PET-OMat-S (machine-learned potential) gives a (11-20)-oriented surface of tungsten molybdenum carbide (WMo2C3) [#187] (film thickness 4.3 Å) a surface energy of 3.54 J/m^2.
rev-vdW-DF2 predicts that Janus PtSSe [P3m1] has an average DOS within approximately ±0.4 eV of the Fermi level of 0.201 states/eV per atom.
PBE predicts that cesium yttrium zinc telluride (CsYZnTe3) [#63] has a mass density of 4.927 g/cc, an average nearest-neighbor distance of 2.961 Å, a unit cell dimension a of 4.440 Å, a b lattice parameter of 17.32 Å, a lattice parameter c of 11.74 Å and an average distance between Y and its 6 nearest neighbours of 3.103 Å. When it is measured, the density is 5.229 g/cm³ (orthorhombic, 153 K, X-ray density) and a = 4.386, b = 16.712, c = 11.61 Å (153 K, X-ray diffraction, on the paper's own axes).
r2SCAN+D3(BJ)-ATM gives a (010)-oriented surface of scandium indium copper oxide (ScIn2Cu3O6) [#12] (film thickness 9.8 Å) an EA of 3.49 eV.
PBE+D3(BJ) predicts that SiS2 [P21/c] has an average electron effective mass of 0.57 m₀.
HSE06@PBE gives a (110)-oriented surface of zinc blende InP (film thickness 6.2 Å) a calculated E_gap of 1.14 eV. Experimentally, bulk InP (sphalerite, F-43m) has a band gap of 1.35 eV (at Γ).
HSE06@PBE gives ordered CsCl0.5Br0.5 [#123] (with +1.2% equibiaxial strain applied parallel to (001)) a calculated largest gap near EF of 5.947 eV and a calculated energy gap between occupied and unoccupied states of 5.947 eV.
PBE gives a (001) film of Cu (about 11 Å thick, with Al for the outermost Cu) a work function φ of 4.47 eV.
PBEsol predicts that the (11-20) surface of HfZrRu2Sb2 [R3m] (6.6 Å film) (remark: doubtful: the cell's symmetry or starting geometry may have kept it from a lower structure) has an average nearest-neighbor distance of 2.608 Å, a distance between the top and bottom atomic planes of the slab of 4.574 Å and a shortest nearest-neighbor distance of 2.560 Å.
PBEsol+D3(BJ) gives ordered Cd0.5Zn0.5O [#156] a calculated E_gap of 0.00 eV.
SevenNet-l3i5 (machine-learned potential) predicts that I substituting for Se in CdBeSeTe [P3m1] (1 in 9) has a substitutional energy of 0.42 eV.
PBE predicts that the (10-10) surface of NiMoP2 [P63/mmc] (8.7 Å film) has an average DOS within approximately ±0.2 eV of the Fermi level of 0.553 states/eV per atom.
WC gives a (10-10)-oriented surface of NiAs-type SnCu (film thickness 7.1 Å) (remark: doubtful: it includes the strain energy of another functional's geometry) a surface energy of 1.25 J/m^2.
PET-MAD-S 1.6 (machine-learned potential) predicts that tungsten molybdenum carbide (WMoC) [#156] has a lowest zone-centre optic mode frequency (negative when imaginary) of 142.3 1/cm.
PBE gives a (110)-oriented surface of Nb [#229] (film thickness 4.7 Å) a surface energy of 2.10 J/m^2. Experiment gives Nb (Im-3m) a mean surface energy of 2.1 J/m² (high temperature, printed temperature unit doubtful).
PBEsol+D3 predicts that Ga6As3PSb2 [#1] has a ΔHf of -0.25 eV atom⁻¹.